Simulation summary

monoclinic ordered CaPdAlSi0.5Ge0.5 (space group Pm), 1 + 1 superlattice | PET-OMat-S (machine-learned potential) | B_0 65 GPa
HfTiPd6 (space group P4/mmm), 1 + 1 superlattice | DFT (r2SCAN) | density 11.76 g/cm^3 | avg. NN distance r_NN 2.761 angstrom | cell length a 3.940 angstrom | lattice parameter c 7.866 angstrom | mean interatomic distance between titanium and its 12 nearest neighbouring atoms 2.764 angstrom | mean interatomic distance between hafnium and its 12 nearest neighbouring atoms 2.805 angstrom
monoclinic PNBrCl (space group Cm), 1 + 1 superlattice | r²SCAN+D3(BJ) | hole effective mass m_h* harmonically averaged over directions 2.056 m₀
tetragonal RhCuCo4Ti2 (space group P4/mmm), 1 + 1 superlattice | TM | magnetization M 0.37 Bohr magnetons per atom
monoclinic ordered Nb2Se1.5S1.5 (space group Pm), 1 + 1 superlattice | DFT (PBEsol) | atomic volume 18.5 Å³/atom
TaNbS4 (space group P-6m2), 3 + 3 superlattice | rVV10 | density of states N(E) averaged over approximately E_F ± 0.4 eV 0.695 states/eV per atom
3R-MoS2 (space group R3m) | r²SCAN+D3(BJ) | cell length a 3.171 angstrom | lattice parameter c 18.44 angstrom | density 4.965 g/cm^3 | avg. NN distance r_NN 2.400 angstrom | mean interatomic distance between molybdenum and its 6 nearest neighbouring atoms 2.401 angstrom; vs expt.: a = 3.16, c = 18.33 Å (3R), density 5.0098 g/cm³ (3R, single crystal)
Ge2AsP (space group Amm2), 3 + 3 superlattice | DFT (LDA) | atomic volume 18.8 Å³/atom
cubic RuFeSrBaO6 (space group F-43m), 1 + 1 superlattice | PET-OMat-S (machine-learned potential) (remark: not the ground state) | Debye temperature (elastic) 510.5 K
SrO4 (space group P2/m) | DFT (LDA) | density of states N(E) averaged over approximately E_F ± 0.4 eV 1.022 states/eV per atom
Hf3Ru2Ir (space group P4/mmm) | DFT (r2SCAN) | density of states N(E) averaged over approximately E_F ± 0.4 eV 0.531 states/eV per atom
cubic PbTi3 (space group Pm-3n) | DFT (LDA) | magnetization M 0.00 Bohr magnetons per atom
trigonal BiIn4 (space group P-3m1) | WC+SOC (remark: doubtful: differences from other cells or methods may come from unequal k-meshes, smearings or other settings) | density of states N(E) averaged over approximately E_F ± 0.4 eV 0.471 states/eV per atom
Ga2TeSe, sheet | PBEsol+D3(BJ) (remark: doubtful) | EA 3.70 eV
post-perovskite IrCaO3 | DFT (r2SCAN) | cell length a 3.172 angstrom | b-axis length 9.771 angstrom | lattice parameter c 7.300 angstrom | density 8.230 g/cm^3 | avg. NN distance r_NN 2.070 angstrom | mean interatomic distance between calcium and its 8 nearest neighbouring atoms 2.441 angstrom; vs expt.: a = 3.135, b = 9.877, c = 7.296 Å (100 K, diffraction, on the paper's own axes)
tetragonal PdCoLa2Ge4Si2 (space group P4mm), 1 + 1 superlattice | DFT (PBEsol) | atomic volume 18.3 Å³/atom
trigonal ordered K0.5Na0.5CdSb (space group P-3m1) | DFT (r2SCAN) | cell length a 4.833 angstrom | lattice parameter c 8.961 angstrom | density 4.860 g/cm^3 | avg. NN distance r_NN 3.039 angstrom | mean interatomic distance between antimony and its 3 nearest neighbouring atoms 2.840 angstrom
VPd2Pt2 (space group P4/m), 1 + 1 superlattice | MS2 | theoretical band gap 0.00 eV
tetragonal CuIr2Co2Fe3 (space group P4mm), 1 + 1 superlattice | DFT (r2SCAN) | density of states N(E) averaged over approximately E_F ± 0.4 eV 0.546 states/eV per atom | spin polarization near the Fermi level -16.06 % | maximum atom-resolved spin moment 3.125 μ_B
MoCo4Pt (space group F-43m) | DFT (PBEsol) | density of states N(E) averaged over approximately E_F ± 0.4 eV 1.461 states/eV per atom | spin polarization near the Fermi level -44.66 % | maximum atom-resolved spin moment 0.814 μ_B
trigonal Mo2V (space group P-3m1) | rev-vdW-DF2 | theoretical band gap 0.00 eV
trigonal Sr3Pb3N2Bi2 (space group P-3m1), 2 + 2 superlattice | PET-OMAD-S (machine-learned potential) | Voigt–Reuss–Hill shear modulus 15.79 GPa | aggregate Young's modulus Y (VRH) 41.39 GPa | Hill-averaged Poisson ratio 0.311
monoclinic Co4Ir (space group C2/m) | DFT (r2SCAN) | theoretical band gap 0.00 eV
FeCl2, nanosheet, two layers, turned 180°, Cl over Cl | HSEsol | magnetization M 1.33 Bohr magnetons per atom